According to CAM-B3LYP+SOC, YLu2F3Br6 (#12) ([001] axis strained uniaxially by +0.5%) has a calculated band gap of 7.72 eV.

According to DD-r²SCANH, C2F6S (#11) (at 2 gigapascals) has a calculated band gap of 9.62 eV.

At the DD-r²SCANH level, Al4As3Sb (#25) (+0.5% (001) biaxial strain) shows a calculated band gap of 1.62 eV.

At the r2SCAN level, Cd3HgSTe3 (#156) shows a calculated band gap of 0.25 eV.

At the r2SCAN level, MgZrPdCu (F-43m) shows a calculated band gap of 0.00 eV.

Experiment gives unstrained RuSi (P213) a band gap of 0.26 eV (electrical transport). At the vdW-DF-cx level, CsCl-type RuSi (Pm-3m) (-3.6% uniaxial strain along [111]) shows a calculated band gap of 0.00 eV.

At the r2SCAN level, K2CaH3F (#71) (+1% (001) biaxial strain) shows a calculated band gap of 3.75 eV.

According to HSE06, MgCdZn3Se5 (#160) (lattice parameters set to MgCdZn3S5 values) has a calculated band gap of 2.49 eV.

According to CAM-B3LYP, Sr2OTe (#129) has a calculated band gap of 5.64 eV.

According to r2SCAN, MgTiZn (#129) has a calculated band gap of 0.00 eV.

According to WC, Mg3HgTe4 (#215) (at 2 gigapascals) has a calculated band gap of 1.21 eV.

According to HSE12s, BaFeCoP2 (#119) has a calculated band gap of 0.00 eV.